First-principles data

Task: estimate the r²SCAN result for Zn8RhY3 [R3m].
Answer: volume 17.4 Å³/atom

Q: What does r2SCAN+rVV10 give for C28H22Ag2Cl2O8 [P-1]?
A: The volume is 9.9 Å³/atom.

Q: What does r2SCAN+rVV10 give for Cd4TeSeS2 [I-42m]?
A: The volume is 28.1 Å³/atom.

Task: estimate the r²SCAN result for Zn2Mg3 [Immm].
Answer: volume 19.1 Å³/atom

Task: estimate the r²SCAN result for Zr2NpUN4 [P2/m].
Answer: volume 13.4 Å³/atom

Q: What does r2SCAN+rVV10 give for Eu11Zn6Sb12 [C2/m]?
A: The volume is 28.5 Å³/atom.

Task: estimate the r2SCAN+rVV10 result for C6H10N2S2 [C2/c].
Answer: volume 9.6 Å³/atom
In experiments on it, the volume is 10.29 Å³/atom (293 K, diffraction).

Q: What does r²SCAN give for Pd2IrRuLa8 [P2/m]?
A: The volume is 32.5 Å³/atom.

Q: What does r2SCAN+rVV10 give for SnZn2Se4 [I-42m]?
A: The volume is 25.2 Å³/atom.

Task: estimate the r2SCAN+U result for Zn3Mn2Ta6O20 [P1].
Answer: volume 11.9 Å³/atom

Task: estimate the r²SCAN result for Ti4InN2S [P-6m2].
Answer: volume 13.2 Å³/atom

Q: What does r²SCAN give for In6Ni4Ba [I-42m]?
A: The volume is 20.2 Å³/atom.

Q: What does r2SCAN+rVV10 give for Tl2Pb3US6 [C2/m]?
A: The volume is 27.1 Å³/atom.

Q: What does r²SCAN give for Ga3ThCa [Cmcm]?
A: The volume is 23.7 Å³/atom.

Task: estimate the r²SCAN result for AlFeNb6 [Pm-3].
Answer: volume 17.0 Å³/atom

Task: estimate the r2SCAN+rVV10 result for NbTa2MnS8 [Pmm2].
Answer: volume 19.1 Å³/atom

Task: estimate the r2SCAN+U result for Sn2Cr3Mn3O16 [Cm].
Answer: volume 11.1 Å³/atom

Q: What does r²SCAN give for Ca2MgRh4P3 [P-4m2]?
A: The volume is 16.4 Å³/atom.

Q: What does r²SCAN give for Ca2MgPt2 [Immm]?
A: The volume is 22.0 Å³/atom.

Q: What does r²SCAN give for BiKGeO4 [P21/m]?
A: The volume is 17.9 Å³/atom.

Q: What does r2SCAN+rVV10 give for C18H10Br2N2O4 [P21/c]?
A: The volume is 11.2 Å³/atom.
In experiments on it, the volume is 11.87 Å³/atom (293 K, diffraction).

Q: What does r²SCAN give for Pt2PdCo [P4/mmm]?
A: The volume is 14.2 Å³/atom.

Task: estimate the r²SCAN result for UAg2Tl2S4 [C2/m].
Answer: volume 24.6 Å³/atom

Task: estimate the r²SCAN result for AgPt2Ti2 [P4/mbm].
Answer: volume 16.5 Å³/atom